Computed values

Ce3B2N4 (Immm), (100) surface | r2SCAN | work function 2.89 eV
Li2MnTeO6 (R3) | r2SCAN+U | computed direct gap Eg^dir 1.79 eV
CaZrV₂O₈ (I4̄m2, #119) | PBE0 | E_form -2.94 eV per atom
Be₂Sn₂AsP₃ (C2, #5), substitutional B impurity at the P site | r2SCAN, against HSE06's band edges | acceptor transition level relative to the valence band maximum 0.36 eV | depth of the defect's deepest level from the nearer band edge 0.61 eV
LaY7O12 (C2/c) | r2SCAN+rVV10 | mean atomic volume 15.2 Å³/atom
Bi3AsTe6 (R3m) | r2SCAN+rVV10 | mean atomic volume 33.2 Å³/atom
(010)-oriented K₂SrCdSb₂ surface (Pmc2₁, #26) | r2SCAN | surface energy per unit area 0.26 J/m^2
BeGeN₂ (Pca2₁, #29) | DD-RSH-CAM with spin-orbit coupling | computed energy gap 4.90 eV; vs lab value: BeGeN2 (Pmc21): band gap 4.9 eV (powder, diffuse reflectance)